Task: estimate the r2SCAN meta-GGA result for ZnWO4 [P2/c].
Answer: second-order elastic constant C33 302 GPa, second-order elastic constant C44 67.2 GPa and second-order elastic constant C66 27.6 GPa

Task: estimate the optB88-vdW result for perovskite KMgF3 [Pm-3m].
Answer: second-order elastic constant C33 139 GPa, second-order elastic constant C44 47.8 GPa and second-order elastic constant C66 47.8 GPa
Experiment gives KMgF3 (Pm-3m) a C44 of 49.83 GPa.

Q: What does AM05 give for RbTi2(PO4)3 [R-3c]?
A: The second-order elastic constant C33 is 222 GPa, the second-order elastic constant C44 is 79.9 GPa and the second-order elastic constant C66 is 50.8 GPa.

Q: What does optB86b-vdW give for InSb-I?
A: The second-order elastic constant C33 is 56.8 GPa, the second-order elastic constant C44 is 25.7 GPa and the second-order elastic constant C66 is 25.7 GPa.
Experimentally, it has a C44 of 30.2 GPa (cubic, single crystal, 298 K).

Task: estimate the r²SCAN+rVV10 result for palmierite-type Sr₃P₂O₈.
Answer: second-order elastic constant C33 217 GPa, second-order elastic constant C44 52.0 GPa and second-order elastic constant C66 50.8 GPa

Task: estimate the DFT-LDA result for cubic SrF₂ [Fm3̄m].
Answer: second-order elastic constant C33 140 GPa, second-order elastic constant C44 35.9 GPa and second-order elastic constant C66 35.9 GPa
Experiment gives it a C44 of 31.28 GPa (fluorite, single crystal, 300 K, ultrasonic).

Task: estimate the RPBE result for gamma′-AlNi₃ [Pm3̄m].
Answer: second-order elastic constant C33 229 GPa, second-order elastic constant C44 124 GPa and second-order elastic constant C66 124 GPa
When it is measured, the C44 is 125.8 GPa (cubic, single crystal).

Task: estimate the r²SCANh result for dhcp La [P6₃/mmc].
Answer: second-order elastic constant C33 44.0 GPa, second-order elastic constant C44 10.7 GPa and second-order elastic constant C66 11.9 GPa

Q: What does vdW-DF3-opt2 give for Mo [Im-3m]?
A: The second-order elastic constant C33 is 481 GPa, the second-order elastic constant C44 is 104 GPa and the second-order elastic constant C66 is 104 GPa.
Experiment gives Mo (Im-3m) a C44 of 109.2 GPa (single crystal, 273 K).

Q: What does GGA-PBE give for gamma-CuBr?
A: The second-order elastic constant C33 is 52.0 GPa, the second-order elastic constant C44 is 18.2 GPa and the second-order elastic constant C66 is 18.2 GPa.
Measurements on it find a C44 of 14.7 GPa.

Task: estimate the MS2 result for beta-AgI.
Answer: second-order elastic constant C33 42.0 GPa, second-order elastic constant C44 4.6 GPa and second-order elastic constant C66 5.1 GPa
When it is measured, the C33 is 35.4 GPa (wurtzite, 298 K), the C44 is 3.73 GPa (β, single crystal, 298 K, constant electric field) and the C66 is 3.99 GPa (wurtzite, 298 K).

Task: estimate the SCAN result for VErO₄ [I4₁/amd].
Answer: second-order elastic constant C33 339 GPa, second-order elastic constant C44 50.4 GPa and second-order elastic constant C66 20.7 GPa
Measurements on it find a C33 of 313 GPa (Brillouin scattering), a C44 of 50.1 GPa (Brillouin scattering) and a C66 of 17.7 GPa (Brillouin scattering).